Computed values

crystal  space group  case  method  remark  result  experiment
NiO  P42/mmc  -  rigid-ion Morse (force field)  -  V/N 11.8 Å3/atom  NiO (Fm-3m): volume = 9.12 Å³/atom (diffraction)
tin  P6$_3$/mmc  -  r²SCAN  -  V/N 35.3 Å3/atom  Sn (I41/amd): volume = 27.06 Å³/atom (298 K, diffraction)
ZrHf5C5N  Cm  -  PET-MAD-S 1.6 (machine-learned potential)  -  E$_{form}$ -1.29 eV per atom  -
CaLaAlO4  I4mm  (100) surface, 9.3 Å film  r²SCAN  -  calculated energy band gap 3.17 eV  -
Ti3AlC  R-3m  B substituting for C, 1 in 7  r2SCAN+D3(BJ)-ATM  -  mean density of states in a window of roughly ±0.4 eV centred on E$_F$ 0.604 states/eV per atom  -
ordered WS$_{1.5}$Se$_{0.5}$  P3m1  N-for-S substitution (site 2 of 3), 1 in 12  LDA  doubtful  M$_{tot}$ per cell 0.002 Bohr magnetons; highest spin moment of any atom 0.000 Bohr magnetons  -
AlB2-type yttrium diboride  -  Zr-for-Y substitution, 1 in 8  WC  doubtful: it includes the strain energy of another functional's geometry  ΔE$_{sub}$ -1.04 eV  -
C  Fd-3m  (110) surface, 12.6 Å film, hydrogen-capped  PBE  -  calculated smallest direct gap 2.052 eV  bulk C (diamond, Fd-3m): smallest direct gap = 7.3 eV (298 K)
ordered Si$_{1.5}$Ge$_{0.5}$C  Imm2  P-for-C substitution, 25% P  PBE  -  mean density of states in a window of roughly ±0.4 eV centred on E$_F$ 0.155 states/eV per atom  -
wurtzite aluminum nitride (10$\bar{1}$0) surface  -  16.2 Å film  HSE06@PBE  -  electron affinity (EA) 2.54 eV  AlN (P63mc): electron affinity = 1.9 eV
Al$_2$InN$_3$  Cm  -  PBE  -  a 12.06 angstrom; length of lattice vector b 3.254 angstrom; c-axis lattice parameter 7.745 angstrom  -
half-Heusler PtTiGe  F$\bar{4}$3m  neutral Ti-on-Pt antisite defect, 48-atom cell, from the pure elements  PBEsol  -  formation enthalpy 4.47 eV  -
ordered Zn$_{0.5}$Hg$_{0.5}$S$_{0.5}$Te$_{0.125}$Se$_{0.375}$  P3m1  -  Stillinger-Weber (force field)  -  K$_0$ 70 GPa  -
titanium orthosilicate  F$\bar{4}$3m  Al-for-Si substitution, 12.5% Al  PBE  -  a 7.987 angstrom; ⟨d⟩ from the doped site to its 4 NNs 1.748 angstrom; ΔV$_{atom}$/V$_{atom}$ 1.383 %  -
beta-PbO  Pbcm  sheet, 1 layer  PBE+D3(BJ)  -  hole eff. mass (directional harmonic avg.) 1.692 m₀  -
ordered Ga$_{0.4}$Al$_{0.6}$As (11$\bar{2}$0) surface  Cm  6.0 Å film  SCAN  doubtful: it includes the strain energy of another functional's geometry  surface energy 0.86 J/m^2  -
Al2PAs  R-3m  (11-20) surface, 12.7 Å film  PBE  -  mean density of states in a window of roughly ±0.2 eV centred on E$_F$ 0.339 states/eV per atom  -
Zr$_2$HfCN$_2$  P3m1  neutral Hf-on-Zr antisite defect (next to 6 N), 24-atom cell  r²SCAN  -  average outward displacement of the defect's nearest neighbors -0.039 angstrom; maximum displacement of a host atom from its unrelaxed position 0.042 angstrom  -
ZnMg$_2$O$_3$  Immm  -  PW91  -  V/N 9.9 Å3/atom  -
Ga$_2$Zr$_3$ (100) surface  P4/mbm  3.6 Å film  MACE-MPA-0 (machine-learned potential)  -  surface energy 1.84 J/m^2  -
TaNbC2  P-6m2  (11-20) surface, 5.5 Å film  r²SCAN  -  surface energy 2.25 J/m^2  -
HfZrSeSTe2  -  sheet  PET-MAD-S 1.6 (machine-learned potential)  -  mixing energy relative to isostructural HfZrSe$_2$Te$_2$ and HfZrS$_2$Te$_2$ sheets 1.349 meV atom⁻¹  -
ordered SrHf$_{0.5}$Ti$_{0.5}$O$_3$  I4/m  neutral missing Sr atom, 30-atom cell  PBEsol  doubtful: the moment doesn't fit the electron count, so bands are partly filled on this k-mesh  M$_{tot}$ per cell 0.788 Bohr magnetons; highest spin moment of any atom 0.062 Bohr magnetons  -
HfSSe  C2/m  two-dimensional structure, 2 layers  rev-vdW-DF2  -  electron affinity (EA) 5.37 eV  -